Computed values

Q: What does GGA-PBEsol give for Li2Ca (Fd-3m)?
A: The cell length a is 8.672 Å, the D_calc is 1.099 g/cc and the mean NN distance is 3.243 Å.
Measurements on it find a = 8.856 Å (diffraction).

Task: estimate the GGA-PBEsol result for BaNi2As2 (C2/m).
Answer: cell length a 12.10 Å, unit-cell edge length b 4.113 Å, lattice parameter c 4.143 Å, D_calc 6.906 g/cc, mean NN distance 2.528 Å and conventional unit cell angle β 109.3 °

Task: estimate the GGA-PBEsol result for TaNbC2 (Cm).
Answer: cell length a 16.33 Å, unit-cell edge length b 3.144 Å, lattice parameter c 5.442 Å, D_calc 11.26 g/cc, mean NN distance 2.214 Å and conventional unit cell angle β 109.5 °

Task: estimate the r²SCAN result for MoNb2TiN4 (P3m1, trigonal) (-0.5% (11-20) biaxial strain).
Answer: cell length a 2.899 Å, lattice parameter c 11.27 Å, D_calc 7.772 g/cc, mean NN distance 2.169 Å, minimum first-shell coordination distance d_min of Ti 2.144 Å and longest center-to-vertex distance in the Ti coordination polyhedron 2.163 Å

Task: estimate the GGA-PBE result for CoFeB2 (P21/m, monoclinic) (uniaxially strained by +2% along [100]).
Answer: cell length a 4.039 Å, unit-cell edge length b 2.991 Å, lattice parameter c 5.235 Å, D_calc 7.163 g/cc, mean NN distance 1.962 Å and minimum first-shell coordination distance d_min of B 1.806 Å

Task: estimate the GGA-PBE result for Nb2Ta2TiN5 (C2/m, monoclinic) (+1% (001) biaxial strain).
Answer: cell length a 9.972 Å, unit-cell edge length b 4.396 Å, lattice parameter c 6.965 Å, D_calc 10.28 g/cc, mean NN distance 2.158 Å and minimum first-shell coordination distance d_min of N 2.107 Å

Q: What does GGA-PBE give for MgS2 (R-3m, rhombohedral) (initial space group R-3m)?
A: The cell length a is 3.977 Å, the lattice parameter c is 13.72 Å, the D_calc is 2.343 g/cc, the mean NN distance is 2.270 Å and the d_min(Mg–any atom) is 2.608 Å.

Task: estimate the GGA-PBEsol result for ordered In0.5Ga2.5N2As (Cm, monoclinic) (uniaxially strained by -1.5% along [010]).
Answer: cell length a 13.05 Å, unit-cell edge length b 3.445 Å, lattice parameter c 8.388 Å, D_calc 6.123 g/cc, mean NN distance 2.051 Å and minimum first-shell coordination distance d_min of Ga 1.929 Å

Q: What does GGA-PBEsol give for Nb2TaCN2 (P-6m2, hexagonal) (+1.5% (0001) biaxial strain)?
A: The cell length a is 3.006 Å, the lattice parameter c is 8.519 Å, the D_calc is 10.13 g/cc, the mean NN distance is 2.225 Å, the minimum first-shell coordination distance d_min of N is 2.217 Å and the longest center-to-vertex distance in the N coordination polyhedron is 2.277 Å.

Task: estimate the GGA-PBEsol result for MnRhNiSn (F-43m).
Answer: cell length a 6.112 Å, D_calc 9.752 g/cc, mean NN distance 2.647 Å, minimum first-shell coordination distance d_min of Ni 2.647 Å and longest center-to-vertex distance in the Ni coordination polyhedron 2.647 Å

Task: estimate the GGA-PBEsol result for Ti2Ta2VZrC6 (P3m1, trigonal) (-2% (0001) biaxial strain).
Answer: cell length a 3.045 Å, lattice parameter c 15.33 Å, D_calc 9.067 g/cc, mean NN distance 2.153 Å, minimum first-shell coordination distance d_min of Ti 2.128 Å and longest center-to-vertex distance in the Ti coordination polyhedron 2.174 Å

Task: estimate the GGA-PBE result for Ti2AlLiO6 (Pmm2, orthorhombic) (at a pressure of 9 GPa).
Answer: cell length a 3.166 Å, unit-cell edge length b 8.599 Å, lattice parameter c 3.856 Å, D_calc 3.570 g/cc, mean NN distance 1.826 Å and minimum first-shell coordination distance d_min of Ti 1.745 Å

Q: What does GGA-PBEsol give for ordered CuIn0.5Al0.5O2 (R-3m, rhombohedral)?
A: The cell length a is 3.062 Å, the lattice parameter c is 34.56 Å, the D_calc is 5.912 g/cc, the mean NN distance is 1.891 Å, the minimum first-shell coordination distance d_min of Cu is 1.834 Å and the longest center-to-vertex distance in the Cu coordination polyhedron is 1.841 Å.

Task: estimate the GGA-PBE result for SrPbTi2O6 (Pmm2).
Answer: cell length a 3.820 Å, unit-cell edge length b 7.680 Å, lattice parameter c 4.736 Å, D_calc 5.815 g/cc, mean NN distance 1.996 Å and minimum first-shell coordination distance d_min of Ti 1.758 Å

Task: estimate the PBE+D3(BJ) result for AlBNAs (P-6m2, hexagonal).
Answer: cell length a 3.257 Å, lattice parameter c 6.483 Å, D_calc 3.532 g/cc and mean NN distance 1.881 Å

Task: estimate the PBE+U result for MnLiAsO5 (P-1, triclinic).
Answer: cell length a 5.240 Å, unit-cell edge length b 5.452 Å and lattice parameter c 7.001 Å

Q: What does r2SCAN+D3(BJ) give for PtZrS4 (P2/m, monoclinic) (+1.5% (100) biaxial strain)?
A: The cell length a is 5.700 Å, the unit-cell edge length b is 3.669 Å, the lattice parameter c is 6.007 Å, the D_calc is 5.484 g/cc, the mean NN distance is 2.453 Å and the minimum first-shell coordination distance d_min of S is 2.426 Å.

Task: estimate the GGA-PBEsol result for Al5GaAs6 (Pm, monoclinic).
Answer: cell length a 6.951 Å, unit-cell edge length b 4.019 Å, lattice parameter c 9.832 Å, D_calc 3.955 g/cc, mean NN distance 2.458 Å and conventional unit cell angle β 90.05 °

Q: What does GGA-PBEsol give for C-type lutetium disilicate?
A: The cell length a is 6.746 Å, the unit-cell edge length b is 8.836 Å, the lattice parameter c is 4.741 Å, the D_calc is 6.226 g/cc, the mean NN distance is 1.739 Å and the conventional unit cell angle β is 102.0 °.
Experiment gives it a = 6.762, b = 8.835, c = 4.711 Å (293 K, X-ray diffraction, on the paper's own axes) and a density of 6.23 g/cm³ (thortveitite type, monoclinic).

Task: estimate the GGA-PBE result for AlGa2ScO6 (R3, rhombohedral) (uniaxially strained by +0.5% along [11-20]).
Answer: cell length a 5.092 Å, lattice parameter c 13.57 Å, D_calc 5.010 g/cc, mean NN distance 1.942 Å, minimum first-shell coordination distance d_min of O 1.905 Å and longest center-to-vertex distance in the O coordination polyhedron 2.207 Å

Task: estimate the GGA-PBEsol result for Ag3Cl2Br (I4/mmm, tetragonal).
Answer: cell length a 3.923 Å, lattice parameter c 16.48 Å, D_calc 6.212 g/cc and mean NN distance 2.699 Å

Q: What does GGA-PBEsol give for Ti2PbBaO6 (P4/mmm, tetragonal)?
A: The cell length a is 3.949 Å, the lattice parameter c is 7.886 Å, the D_calc is 7.243 g/cc, the mean NN distance is 2.130 Å, the minimum first-shell coordination distance d_min of Ti is 1.948 Å and the longest center-to-vertex distance in the Ti coordination polyhedron is 1.995 Å.

Task: estimate the PBE+U result for CdCr2As2O10 (Fddd).
Answer: cell length a 7.395 Å, unit-cell edge length b 11.61 Å and lattice parameter c 16.98 Å

Q: What does GGA-PBEsol give for ordered Ba0.5Sr0.5HfO3 (Fm-3m, cubic)?
A: The cell length a is 8.252 Å, the D_calc is 8.012 g/cc, the mean NN distance is 2.234 Å, the minimum first-shell coordination distance d_min of O is 2.063 Å and the longest center-to-vertex distance in the O coordination polyhedron is 2.063 Å.

Q: What does GGA-PBE give for NiSnAs2 (R3m)?
A: The cell length a is 3.988 Å, the lattice parameter c is 20.47 Å, the D_calc is 5.781 g/cc, the mean NN distance is 2.412 Å, the minimum first-shell coordination distance d_min of Ni is 2.316 Å and the longest center-to-vertex distance in the Ni coordination polyhedron is 2.351 Å.

Task: estimate the rev-vdW-DF2 result for SnGeO2 (Cmc21) (at 1 GPa).
Answer: cell length a 4.663 Å, unit-cell edge length b 4.873 Å, lattice parameter c 11.23 Å, D_calc 5.814 g/cc and mean NN distance 1.986 Å

Q: What does GGA-PBEsol give for ordered ZnS0.75Se0.25 (P3m1, trigonal)?
A: The cell length a is 3.835 Å, the lattice parameter c is 12.57 Å, the D_calc is 4.529 g/cc and the mean NN distance is 2.334 Å.

Task: estimate the GGA-PBEsol result for Hf2N2S (P63/mmc, hexagonal).
Answer: cell length a 3.557 Å, lattice parameter c 12.63 Å, D_calc 10.01 g/cc, mean NN distance 2.234 Å, minimum first-shell coordination distance d_min of S 2.772 Å and longest center-to-vertex distance in the S coordination polyhedron 3.080 Å

Q: What does GGA-PBEsol give for CoFeTe2 (Imm2, orthorhombic)?
A: The cell length a is 3.933 Å, the unit-cell edge length b is 10.20 Å, the lattice parameter c is 6.819 Å, the D_calc is 8.979 g/cc, the mean NN distance is 2.527 Å and the minimum first-shell coordination distance d_min of Te is 2.560 Å.

Q: What does r²SCAN give for NbCrF6 (I4/mmm, tetragonal) (+4.5% (001) biaxial strain)?
A: The cell length a is 5.908 Å, the lattice parameter c is 8.390 Å, the D_calc is 2.936 g/cc, the mean NN distance is 2.018 Å, the minimum first-shell coordination distance d_min of Nb is 1.911 Å and the longest center-to-vertex distance in the Nb coordination polyhedron is 2.077 Å.
Measurements on unstrained NbCrF6 (I4/mmm) find a = 5.54, c = 8.453 Å (powder diffraction).

Task: estimate the GGA-PBEsol result for BaSrZr2S6 (P-6m2) (at 1 GPa).
Answer: cell length a 6.662 Å, lattice parameter c 6.093 Å, D_calc 4.253 g/cc, mean NN distance 2.690 Å, minimum first-shell coordination distance d_min of S 2.529 Å and longest center-to-vertex distance in the S coordination polyhedron 2.529 Å

Task: estimate the GGA-PBEsol result for ZnMg6O7 (R-3m, rhombohedral).
Answer: cell length a 2.985 Å, lattice parameter c 51.11 Å, D_calc 4.083 g/cc, mean NN distance 2.105 Å, minimum first-shell coordination distance d_min of Mg 2.092 Å and longest center-to-vertex distance in the Mg coordination polyhedron 2.109 Å